Simulation summary

With r²SCAN, we obtain for SrY2F8 (C2/m) a computed band gap of 7.90 eV.
Calculations on ScInTe3 (Cmc21) with HSE06+D3 yield a computed band gap of 1.01 eV.
Calculations on Ca1 Nb2 O8 Th1 (C2) with HSE yield a computed band gap of 5.33 eV.
With r2SCANh, we obtain for Ag1 O2 Pt1 (P2/m) a computed band gap of 1.39 eV.
Calculations on Mo2 Se3 Te1 (P21/m) with HSE yield a computed band gap of 1.19 eV. When Mo2 Se3 Te1 (alloy, P63/mmc) is measured, the optical gap is 1.42 eV (1 layer, photoluminescence peak).
Calculations on As1 Se2 Tl1 (P21/c) with HSE yield a computed band gap of 1.62 eV.
Calculations on γ-germanium monotelluride (Pnma) with HSE06+D3 yield a computed band gap of 0.41 eV. Experimentally, GeTe (R3m) has an optical gap of 0.8 eV (crystalline, approximate absorption edge, probably Burstein-shifted above the true gap).
Calculations on K2PbCl4 (potassium tetrachloroplumbate(II)) (Pbam) with G0W0 with spin-orbit coupling yield a computed band gap of 5.29 eV.
With r²SCAN, we obtain for TiP-type ZrAs (P63/mmc) a computed band gap of 0.00 eV. Experimentally, it has a band gap of 0 eV (metallic, no gap).
Calculations on Se1 Si1 Y2 (I41/amd) with HSE yield a computed band gap of 0.00 eV.
With G0W0 with spin-orbit coupling, we obtain for Ga7 In1 Sb8 (F-43m) a computed band gap of 0.31 eV.
Calculations on KNa2Bi (Fm-3m) with HSE yield a computed band gap of 0.46 eV.
With HSE, we obtain for Mg4 Na1 P3 (R-3m) a computed band gap of 2.04 eV.
Calculations on zinc-blende GaSb (F-43m) with HSE yield a computed band gap of 0.75 eV. When GaSb (F-43m) is measured, the band gap is 0.72 eV (sphalerite).
With r²SCAN, we obtain for ZrCuAl2 (P4/mmm) a computed band gap of 0.00 eV.
With HSE06+D3, we obtain for Cs2TeO4 (caesium tellurate) (Pnma) a computed band gap of 5.07 eV.